At the PBEsol level, BaTl$_{2}$Se$_{4}$ in Cccm shows a lowest q = 0 optical phonon frequency ν$_{opt}$ (minus sign if imaginary) of 25.47 cm^-1.
According to vdW-DF3-opt1, CsBeAs in P4/nmm has a CBM effective mass of 0.47 mₑ.
At the r2SCAN level, KLi$_{2}$SbS$_{4}$ in I$\bar{4}$2m (+1.5% shear strain between [110] and [001]) (remark: without LO-TO splitting) shows a maximum zone-center phonon frequency (no LO-TO splitting) of 384 cm^-1.
According to GFN1-xTB (tight binding), SnGe$_{5}$ in Imm2 (+3% biaxial strain in the (010) plane) has a volume of 26.4 Å³ per atom.
According to r2SCAN, TiCoAl in I4mm has an electronic density of states near the Fermi level (within about 0.2 eV) of 0.922 states/eV per atom, a mean Fermi velocity ⟨v$_{F}$⟩ of 2.217 10⁵ m/s, an orientationally averaged unscreened plasma frequency of 3.391 eV, an ω$_{p}$ (basal plane) of 3.293 eV, a bare c-axis plasma frequency ω$_{p}$,c of 3.579 eV and a product of resistivity and electron mean free path, averaged over directions of 13.02 10⁻¹⁶ Ω m².
At the BLYP level, CaAuPtGe$_{2}$ in I$\bar{4}$m2 shows an electronic density of states near the Fermi level (within about 0.2 eV) of 0.465 states/eV per atom.
According to PET-OMat-S (machine-learned potential), CsYIn$_{2}$I$_{6}$ in R3 has an elastic stiffness c44 of 3.73 GPa, a highest zone-center phonon frequency of the computed cell of 144.3 cm^-1 and a Poisson's ratio ν$_{H}$ in the Hill approximation of 0.395.
At the r2SCAN level, InSn in Fddd shows an electronic density of states near the Fermi level (within about 0.4 eV) of 0.486 states/eV per atom.
At the PET-OMAD-S (machine-learned potential) level, Ag$_{3}$PS$_{4}$ in I$\bar{4}$2m shows an isotropic shear modulus μ (Hill approximation) of 15.08 GPa, an E$_{VRH}$ of 41.96 GPa, an elastic stiffness c11 of 79.26 GPa, an elastic stiffness c12 of 58.26 GPa, an elastic stiffness c13 of 56.44 GPa and an elastic stiffness c33 of 77.26 GPa.
According to HISS, MgPt$_{2}$In in Pmm2 has a volume of 16.5 Å³ per atom.
At the PBEsol level, ScZn$_{2}$SbS$_{3}$O$_{3}$ in P1 shows a CBM effective mass of 1.28 mₑ.
When unstrained Ta2O5 (Amm2) is measured, the band gap is 4.0 eV (powder, diffuse reflectance). At the HSE06 level, Ta2O5 in Pmmn (+3% uniaxial strain along [010], other dimensions held) shows a computed direct gap E$_{g}$,dir of 4.237 eV.
According to vdW-DF-cx, 3R-MoSe2 in R3m (+1.2% biaxial strain in the (0001) plane) has a strain energy E$_{s}$ of 3.878 meV/atom and an average of the two in-plane principal stresses (tension taken as positive) of 2.525 GPa.
According to rVV10, 1T-SnSe$_{2}$ in P$\bar{3}$m1 (+4.5% uniaxial strain along [11-20]) (remark: without LO-TO splitting) has a maximum zone-center phonon frequency (no LO-TO splitting) of 210 cm^-1.
According to r2SCAN, ordered In$_{0.2}$Al$_{0.8}$P in Imm2 (+6.75% shear strain between [100] and [001]) has a static ε$_{r}$ of 10.2.
Measurements on unstrained CuAlTe2 (I-42d) find a band gap of 2.06 eV. At the LDA level, CuAlTe$_{2}$ in I$\bar{4}$2d (-1.5% biaxial strain in the (100) plane) shows a computed band gap of 1.04 eV.
According to r²SCAN+D3(BJ), Au$_{2}$SiSe$_{3}$ in Cmc2$_{1}$ (remark: without LO-TO splitting) has a maximum zone-center phonon frequency (no LO-TO splitting) of 439 cm^-1.
At the HSE06 level, NaLaBi2O6 in R3 shows a volume of 15.4 Å³ per atom.
At the HSE06 level, TaRuNiCu in Pmmm (-2.4% biaxial strain in the (001) plane, other dimensions held) shows a computed band gap of 0.00 eV.
At the HSE06 level, Sc2ZrPdPt2 in C2/c shows a computed band gap of 0.00 eV.
According to PBEsol, NaLaSnO$_{4}$ in P4/nmm has a volume of 14.5 Å³ per atom.
According to LDA, rhombohedral LaFeO$_{3}$ (at 7.5 GPa) has a computed band gap of 0.00 eV.
Experimentally, Pt3In (Pm-3m) has a volume of 15.86 Å³/atom (diffraction). At the HISS+SOC level, L12 Pt$_{3}$In in Pm$\bar{3}$m shows a volume of 15.9 Å³ per atom.
According to HSE06+D3, GaCl$_{2}$Br in C2/m (at 3 GPa) has a volume of 26.0 Å³ per atom.